First-principles data

According to DFT-r2SCAN, ZnNi₆Mn (#225) has a rigidity modulus of 91 GPa and an E-modulus of 235 GPa.
At the DFT-r2SCAN level, ScMg₇Ag₂₄F₄₈ (#2) shows a density of 5.79 g/cm^3, a decomposition energy (negative if stable) of 30 meV atom⁻¹, a cohesion energy of 3.63 eV atom⁻¹ and a total DOS at the Fermi energy of 0.24 per eV per atom.
According to DFT-r2SCAN, GaHf (#62) has an area-averaged γ of the equilibrium crystal shape (ECS) of 1.88 J/m2, a surface area fraction of the dominant form on the equilibrium crystal shape of 30 %, a flatness of the equilibrium crystal shape of 1.06, an elongation ratio of the Wulff shape of 1, an equilibrium morphology sphericity of 0.93 and a formation energy of a 5-nanometer particle of -0.325 eV atom⁻¹.
According to DFT-r2SCAN, a (1 0 1̄)-oriented surface of Ag₇SeS₃ (#8) has a γ_surf of 0.3 J/m2.
At the r2SCAN+rVV10 level, ZnAg₂GeTe₄ (#82) shows a density of 5.97 g/cm^3, a decomposition energy (negative if stable) of -2 meV atom⁻¹ and a cohesion energy of 2.93 eV atom⁻¹.
At the the study of adsorption in HSE06 (starting from r2SCAN's structures) level, a (101̄0)-oriented surface of GaInZn₂O₅ (#194) (remark: at this coverage) shows an E_ad of H using HSE06 of 0.23 eV.
At the r2SCAN+rVV10 level, luzonite-type In₀.₂₅Ga₀.₇₅As shows a density of 5.43 g/cm^3, a decomposition energy (negative if stable) of 20 meV atom⁻¹ and a cohesion energy of 3.40 eV atom⁻¹.
According to DFT-r2SCAN, Zr5CSb3 (P63/mcm) has a bulk modulus K of 123 GPa.
According to the study of a defect (r2SCAN, against HSE06's band edges), substitutional Li on the Be site (LiBe) in ZnBeSi₂As₄ (#82) has an E_f(defect) at E_F = (E_V + E_C)/2 for the most favorable chemical potentials of 0.22 eV and a defect formation energy at mid-gap on the lowest-energy site under the most favorable growth conditions of 0.22 eV.
According to DFT-r2SCAN, TbCuSi2 (Cmcm) has a bulk modulus K of 115 GPa.
According to vdW-DF-cx, Bi2Sn2Se5 (P-3m1) has a net spin moment of 0.0 μB/atom.
According to DFT-r2SCAN, In₅CuCa (#123) has an E_f of -0.3 eV atom⁻¹.
According to DFT-HSE06, Sc₄Sr₃O₉ (#146) has a net spin moment of 0.0 μB/atom.
At the DFT-r2SCAN level, Al₄Ni₁₅V (#83) shows a maximum atomic magnetic moment μ_max of 0.29 μ_B, a volume magnetization μ_0M of 0.13 T and a spin polarization ratio at the Fermi energy (absolute value) of 72 %.
According to DFT-r2SCAN, a (1 1 1)-oriented surface of SnAlCuS₄ (#91) (remark: may be polar) has a γ_surf of 0.6 J/m2.
According to DFT-PBEsol, a (0 0 1)-oriented surface of Ir₂SrGe₂ (#139) has an E_vac − E_F of 1.8 eV.
At the DFT-r2SCAN level, B2 ZnSc (#221) shows a calculated band-gap energy of 0.0 eV.
According to r2SCAN+DMFT at 600 K with U = 7.5 eV, VS₃ (#11) (u: 7.5, double counting: following, kelvin: 600) has a share of the density of states projected onto magnetic ions at the poorer gap edge in dynamical mean-field theory (0 if there is no gap or a wide band sets it) of 0.00 %.
According to r2SCAN0, KSr23Zr4O32 (Cmmm) has an average volume per atom of 17 Å³ per atom.
At the r2SCAN+rVV10 level, the (001) surface of BaTm2Te4 (Pnma) shows a γ_surf of 0.7 J/m2.
As measured, TiSr2O4 (I4/mmm) has a formation enthalpy of -2288 kJ/mol (298 K, Kubaschewski's thermochemical tables). At the DFT-r2SCAN level, layered perovskite TiSr₂O₄ (without spin polarization) shows an E_f of -3.3 eV atom⁻¹.
According to DFT-r2SCAN, Fe5NiGa6 (Cmmm) has an E_f of -0.1 eV atom⁻¹.
At the DFT-r2SCAN level, Hf₆ZnN₄ (#63) shows an average volume per atom of 14 Å³ per atom.
At the DFT-HSE06 level, ThRb₄O₄ (#12) shows a calculated band-gap energy of 2.3 eV.